| Compound | Space group | experiment | Functional | Mean atomic volume [A^3/atom] |
|---|---|---|---|---|
| orthorhombic silicon(II) chloride | Pnma, no. 62 | SiCl2 (C2/c): volume 30.35 Å³/atom (293 K, diffraction) | r2SCAN+rVV10 | 27.2 |
| rhombohedral Li$_6$OF$_4$ | R-3m, no. 166 | - | r2SCAN+rVV10 | 8.9 |
| orthorhombic NpSeS | Cmcm, no. 63 | - | DFT (r2SCAN) | 24.1 |
| tetragonal vanadium(III) orthophosphate | I-4, no. 82 | VPO4 (Cmcm): volume 10.65 Å³/atom (diffraction) | DFT (PBE) | 17.5 |
| cubic Ca$_2$Er$_6$P$_7$ | Fm-3m, no. 225 | - | DFT (r2SCAN) | 23.9 |
| rhombohedral NiCr$_2$TiO$_6$ | R3, no. 146 | - | r2SCAN+U | 9.9 |
| orthorhombic Na$_2$MgBeN$_2$ | Cmc2$_1$, no. 36 | - | DFT (PBE) | 14.4 |
| tetragonal Mg$_2$ZnN$_2$ | I4/mmm, no. 139 | - | DFT (r2SCAN) | 11.9 |
| trigonal YCuTe$_2$ | P3m1, no. 156 | - | DFT (PBE) | 28.5 |
| cubic Na$_4$CoH$_6$ | Im-3m, no. 229 | - | DFT (r2SCAN) | 13.2 |
| tetragonal Ti$_4$O$_5$ | I4/m, no. 87 | - | DFT (PBE) | 10.2 |
| tetragonal Ac$_2$PdTe$_4$ | P4/mmm, no. 123 | - | r2SCAN+rVV10 | 35.3 |
| hexagonal KNi$_2$In$_9$ | P6/mmm, no. 191 | volume 23.64 Å³/atom (293 K, diffraction) | DFT (PBE) | 25.1 |
| orthorhombic LuCrB$_4$ | Cmmm, no. 65 | - | DFT (r2SCAN) | 9.4 |
| tetragonal potassium platinum chloride K₂PtCl₅ | P4/mmm | - | HSEsol | 28.7 |
| Nb5B12 | P6/mmm | - | DFT (PBE) | 9.6 |